Simulation summary

When Cr3Ga [Pm-3n] is calculated with DFT-PBEsol, the energy of formation is -0.08 eV/atom. In the lab, it shows a formation enthalpy of -47.1 kJ/mol (give or take 0.019, by high-temperature direct synthesis calorimetry). We ran TPSS on the neutral In vacancy (V_{In}) in ordered In₀.₅Al₀.₅N [R3̄m] (periodic cell with 28 atoms) (remark: doubtful: the moment doesn't fit the electron count, so bands are partly filled on this k-mesh) and found that its calculated widest gap near the Fermi level is 1.830 eV and its calculated gap between filled and empty levels is 0.000 eV. Experimentally, In0.5Al0.5N (alloy, wurtzite, P63mc) has an optical gap of 2.56 eV (film, sputtered on sapphire, degenerate n-type 10^20-10^21 cm-3, Burstein-Moss shifted). We ran TPSS on the (010) Ge1 Hf1 O7 Y2 surface [Cm] (13.9 Å thick) and found that its ionization energy is 5.64 eV. We ran DFT (LDA) on B1 Ni1 Pb1 Si1 Ti5 [Pm] and found that its energy of formation is -0.46 eV/atom. We ran DFT-PBE on a neutral C vacancy in HfZr3CN3 [Amm2] (32-atom cell, from the pure elements) (remark: doubtful: it includes the strain energy of another functional's geometry) and found that its defect formation energy is 1.82 eV. When the (001) Eu1 S1 surface [Fm3̄m] (8.6 Å thick) is calculated with DFT-PBEsol, the net moment is 3.48 μB/atom. When the neutral Zn vacancy (V_{Zn}) (site 1 of 4) in ordered Mg₀.₂Zn₀.₈Te [Cm] (vs. pure elements, 30 atoms/cell) is calculated with DFT-PBEsol (remark: doubtful), the defect formation energy is 2.29 eV. We ran DFT-PBEsol on a (0001)-oriented film of Ni (thickness ≈ 12 Å, Au substituted for the outermost Ni) and found that its density of states within about 0.2 eV of the Fermi level is 1.450 states/eV per atom, its spin polarisation near the Fermi level is -77.72 % and its largest spin moment on one atom is 0.639 μB.